Computed values

Task: estimate the PBEsol result for Ti$_{3}$Al$_{5}$ in Cmmm, no. 65.
Answer: electronic DOS in a window of about ±0.2 eV centered on the Fermi energy 0.677 states/eV per atom

Q: What does optB88-vdW give for Pt2S3Te in P3m1 (+3% biaxial strain in the (0001) plane, other dimensions held)?
A: The electronic DOS in a window of about ±0.2 eV centered on the Fermi energy is 0.239 states/eV per atom, the strain-induced change in total energy is 23.19 meV per atom and the average of the two in-plane principal stresses (tension taken as positive) is 5.719 GPa.

Task: estimate the r²SCAN+D3(BJ) result for Ba$_{2}$SrH$_{3}$O$_{3}$Br$_{3}$ in R3, no. 146 (+2% axial strain in the [11$\bar{2}$0] direction).
Answer: average high-frequency dielectric constant 3.024 and orientationally averaged refractive index in the long-wavelength limit 1.739

Q: What does LDA give for Cu$_{10}$InSn in C2/m, no. 12 (-1.6% equibiaxial strain in (010))?
A: The electronic DOS in a window of about ±0.4 eV centered on the Fermi energy is 0.274 states/eV per atom.

Task: estimate the r²SCAN+D3(BJ)-ATM result for spinel ZnGa$_{2}$O$_{4}$ (remark: without LO-TO splitting).
Answer: highest Γ-point phonon frequency 715 cm-1
Experiment gives ZnGa2O4 (Fd-3m) a highest zone-centre phonon of 706 cm⁻¹ (powder, Raman).

Task: estimate the r2SCAN result for Si$_{3}$Ge$_{7}$ in R3m, no. 160.
Answer: theoretical E$_{g}$^dir 0.769 eV

Task: estimate the SevenNet-0 (machine-learned potential) result for HfTaNbC$_{3}$ in Imm2, no. 44 (-1% axial strain in the [100] direction).
Answer: frequency of the lowest Γ-point optical mode (negative values denote imaginary frequencies) 84.58 cm-1

Q: What does SevenNet-0 (machine-learned potential) give for Sr$_{2}$Y$_{2}$AgAuSe$_{2}$Te$_{4}$ in Amm2, no. 38?
A: The atomic volume is 29.2 Å3/atom.

Task: estimate the r2SCAN result for hexagonal CdSe (-1.5% equibiaxial strain in (11$\bar{2}$0)).
Answer: theoretical E$_{g}$^dir 1.092 eV
As measured, CdSe (P63mc) has a band gap of 1.75 eV (n-type).

Task: estimate the PBEsol result for InGa$_{3}$As$_{2}$Bi$_{2}$ in Amm2, no. 38 (remark: without LO-TO splitting).
Answer: highest Γ-point phonon frequency 215 cm-1

Task: estimate the PET-MAD-S 1.6 (machine-learned potential) result for 2H-CuAlO2 in P63/mmc (at 4 GPa).
Answer: atomic volume 9.7 Å3/atom
Experiment gives CuAlO2 (P63/mmc) at ambient pressure a volume of 9.99 Å³/atom (diffraction).

Q: What does AM05 give for BNbO4 in F-43m?
A: The frequency of the lowest Γ-point optical mode (negative values denote imaginary frequencies) is 50.56 cm-1, the average high-frequency dielectric constant is 2.818, the orientationally averaged refractive index in the long-wavelength limit is 1.679 and the birefringence (n$_{e}$ − n$_{o}$) is 0.000.

Q: What does rSCAN give for Mn2CoGa in F-43m (+3.6% biaxial strain in the (001) plane, other dimensions held)?
A: The net magnetic moment μ is 2.02 μB/atom.
As measured, unstrained Mn2CoGa (F-43m) has a saturation moment per atom of 0.495 μB (polycrystal, 5 K, SQUID).

Q: What does MACE-MPA-0 (machine-learned potential) give for Tl$_{2}$PBi in I$\bar{4}$2d, no. 122?
A: The frequency of the lowest Γ-point optical mode (negative values denote imaginary frequencies) is 16.80 cm-1.

Q: What does HSE06 give for Sr$_{3}$InO in Pm$\bar{3}$m, no. 221 (-2% equibiaxial strain in (001)) (remark: doubtful)?
A: The strain-induced change in total energy is 2.906 meV per atom.

Q: What does r2SCAN give for Ti$_{3}$GeO$_{8}$ in Pmmm, no. 47?
A: The largest normal-mode wavenumber at the simulation cell's Brillouin-zone center is 828.7 cm-1.